Simulation summary

Ba₂YInSe₅ (Cmc2₁, orthorhombic), (001) in-plane biaxial strain of +1% by HSE06@PBE -> computed E_gap 1.96 eV; vs expt.: unstrained Ba2YInSe5 (Cmc21): band gap 2.31 eV (powder, diffuse reflectance)
ordered In₀.₂Al₀.₈N (R3m, rhombohedral), lattice parameters set to InGa₄N₅ values by GGA-PBE -> mean nearest-neighbour (NN) spacing 1.962 Å, ⟨d_NN⟩ (Al site, 4-fold coordination) 1.982 Å
HfZr₂Nb₂C₂N₃ (Imm2, orthorhombic) by MACE-MPA-0 (machine-learned potential) -> atomic volume 11.9 Å^3/atom
ordered KI₀.₅Br₀.₅ (P4/mmm, tetragonal) by GW (G0W0@PBE) -> computed E_gap 6.32 eV
WMoSe4 (P-6m2), -1% biaxial strain in the (0001) plane by PET-MAD-S 1.6+D3(BJ) (machine-learned potential) -> atomic volume 20.4 Å^3/atom
CuGaCr₂Se₆ (R3, rhombohedral), under uniaxial strain of +1% in the [0001] direction by GGA-PBEsol -> density of states N(E) averaged over approximately E_F ± 0.2 eV 0.336 states/eV per atom, spin polarization P close to the Fermi level 54.85 %, max. atomic spin moment m_s 2.532 Bohr magnetons, strain-induced change in total energy 0.196 meV/atom, tension-positive uniaxial stress 0.370 GPa
WS₂ (tungsten disulfide), atomically thin sheet, +1.5% uniaxial strain along the shortest lattice vector by GGA-PBEsol -> workfunction 5.68 eV
Sr₃CdF₈ (Pm-3m, cubic), lattice parameters set to Ca₃CdF₈ values by GGA-PBE (remark: without LO-TO splitting) -> top zone-centre optical mode 415 cm^-1
B₂NP (P3m1, trigonal) by MACE-MPA-0 (machine-learned potential) -> bulk modulus K 187 GPa
Al₂SnO₅ (Cmcm, orthorhombic), (001) in-plane biaxial strain of +1.6% by GGA-PBEsol -> unit cell dimension a 3.711 Å, lattice parameter b 9.777 Å, unit-cell parameter c 9.916 Å, theoretical density 4.664 g/cm³, mean nearest-neighbour (NN) spacing 1.908 Å, smallest first-neighbour distance of tin 1.981 Å
ZnSiO₃ (zinc metasilicate) (Cm, monoclinic) by LAK -> computed E_gap 1.77 eV
ordered Cd₀.₇₅Hg₀.₂₅S₀.₅Se₀.₅ (Pmm2, orthorhombic), (100) in-plane biaxial strain of +1.5% by MACE-MPA-0 (machine-learned potential) -> atomic volume 28.9 Å^3/atom